Simulation summary

We ran HSE on K₂SrOsO₆ (space group Fm-3m, no. 225) and found that its mean electron mass is 0.85 electron masses.
We ran SevenNet-l3i5 (machine-learned potential) on Mg4NiZn3 (space group P4/mmm) (remark: doubtful: it relaxed to a cell whose proportions differ from the given one's by over 8%) and found that its elastic constant C44 is 21.58 GPa, its Poisson's ratio (Hill average) is 0.402, its longitudinal speed of sound in a polycrystal is 4.103 km/s, its transverse speed of sound in a polycrystal is 1.662 km/s and its elastic Debye temperature is 217.6 K.
We ran GGA-PBEsol on Al3GaN4 (space group Amm2) and found that its volume is 11 Å³ per atom.
We ran GW (G₀W₀@r2SCAN) on MgZnCdBeSe4 (space group I-4) and found that its theoretical band gap is 3.3 eV.
When Cs₂Ga₂As₂O (space group C2/m, no. 12) (+4.5% [100]/[010] shear strain) is calculated with SevenNet-l3i5 (machine-learned potential), the energy relative to the unstrained cell is 2.241 meV/atom and the shear stress is 0.566 GPa.
When Co₃Si (space group Pm-3m, no. 221) (under biaxial strain of +0.75% in the (111) plane) is calculated with GGA-PBEsol, the net moment is 0.3 μB per atom.
When cubic mercury(II) telluride (space group F-43m, no. 216) (+2% uniaxial strain parallel to [111]) is calculated with Stillinger-Weber (force field), the volume is 34 Å³ per atom. When unstrained HgTe (F-43m) is measured, the volume is 34.01 Å³/atom (diffraction).
When Sr₂OPo (space group P4/nmm, no. 129) is calculated with GGA-PBEsol, the volume is 27 Å³ per atom.
We ran LDA on Ti₂RhAl₃ (space group P3m1, no. 156) (remark: doubtful: it includes the strain energy of another functional's geometry) and found that its energy of formation is -0.3 eV per atom.
We ran HSE on BaBi₂S₂O₄ (space group C2, no. 5) and found that its theoretical band gap is 2.0 eV.
When Mg₂Cd₃SSe₄ (space group R3m, no. 160) (under biaxial strain of +1.5% in the (0001) plane) is calculated with r2SCAN0, the theoretical band gap is 3.0 eV.
When BeHgS₂ (space group P-4m2, no. 115) is calculated with LDA, the lowest optical phonon at the zone centre (negative if imaginary) is 70.95 cm⁻¹.
We ran PET-OMat-S (machine-learned potential) on LaInSe₂ (space group Pmn2₁, no. 31) and found that its shear modulus (Hill average) is 25.05 GPa, its Young's modulus (Hill average) is 63.69 GPa, its Poisson's ratio (Hill average) is 0.271, its longitudinal speed of sound in a polycrystal is 3.573 km/s, its transverse speed of sound in a polycrystal is 2.003 km/s and its elastic Debye temperature is 220.2 K.
When In2SSe2 (space group R-3m) is calculated with DD-RSH-CAM, the theoretical smallest direct gap is 1.571 eV.
When BeZn₄S₃Te₂ (space group R3m, no. 160) is calculated with PET-OMat-S (machine-learned potential), the lowest optical phonon at the zone centre (negative if imaginary) is 32.49 cm⁻¹.
When Pb₂SnSe₂Te (space group P-3m1, no. 164) is calculated with TM, the volume is 30 Å³ per atom.
We ran LDA on YCo3B2 (space group P6/mmm) and found that its lowest optical phonon at the zone centre (negative if imaginary) is 167.6 cm⁻¹.
We ran HSE12 on VW₃ (space group P4/mmm, no. 123) (remark: without LO-TO splitting) and found that its top optical phonon is 311 cm⁻¹.
When LaCo₃Pd₂ (space group Cmmm, no. 65) (-3% axial strain along [010] at fixed cross-section) is calculated with PBEsol+DMFT, the largest lasting moment of a d shell in the paramagnet is 1.152 μB, the largest instantaneous moment of a d shell is 1.700 μB and the mass enhancement of the quasiparticles is 3.227.
We ran PET-OMat-S (machine-learned potential) on LaAuPdIn (space group R3m, no. 160) and found that its lowest optical phonon at the zone centre (negative if imaginary) is 46.93 cm⁻¹.
When W2Nb (space group Cmcm) (-2.4% biaxial strain in the (100) plane) is calculated with HISS+SOC, the volume is 16 Å³ per atom.
When B₇NP₆ (space group I-4m2, no. 119) (-2.4% uniaxial strain parallel to [001]) is calculated with GGA-PBEsol (remark: without LO-TO splitting), the top optical phonon is 870 cm⁻¹.
When Y₂AgAuS₄ (space group Pm, no. 6) is calculated with r2SCAN+D3(BJ) (remark: doubtful: the cell and its end members may not have kept one structure), the energy of mixing from YAgS2 and YAuS2 in the P2/m structure is 4.712 meV/atom.
When BaSr₃Ni₄Si₄ (space group I4mm, no. 107) (under biaxial strain of +1.5% in the (100) plane) is calculated with r2SCAN+SOC, the density of states within about 0.4 eV of the Fermi level is 0.657 states/eV per atom, the energy relative to the unstrained cell is 2.095 meV/atom and the mean in-plane stress, positive in tension is 0.892 GPa.
When Rb₂Sb₂STe₂Se (space group P1, no. 1) is calculated with GGA-PBEsol, the theoretical smallest direct gap is 1.185 eV.
We ran r²SCAN on CsRbTl2Hg2S4 (space group P2) (+0.5% biaxial strain in the (001) plane) (remark: without LO-TO splitting) and found that its top optical phonon is 353 cm⁻¹.
We ran LDA on In₃TeS₂ (space group C2/m, no. 12) (remark: doubtful: it includes the strain energy of another functional's geometry) and found that its energy of formation is -0.5 eV per atom.
When CdMg₂ZnSeTe₃ (space group Amm2, no. 38) is calculated with HSE, the bulk modulus is 41 GPa.
When Zr₈CN (space group Fm-3m, no. 225) is calculated with TPSS, the density of states within about 0.2 eV of the Fermi level is 1.012 states/eV per atom.
We ran r2SCAN+rVV10 on Mg3BeC8 (space group Immm) and found that its volume is 12 Å³ per atom.
When ordered Ba₀.₈Sr₀.₂O (space group I4/m, no. 87) is calculated with MACE-MPA-0 (machine-learned potential), the lowest optical phonon at the zone centre (negative if imaginary) is 42.29 cm⁻¹.
We ran PET-OMAD-S (machine-learned potential) on Na₂MgGeTe₄ (space group I-42m, no. 121) and found that its lowest optical phonon at the zone centre (negative if imaginary) is 50.61 cm⁻¹.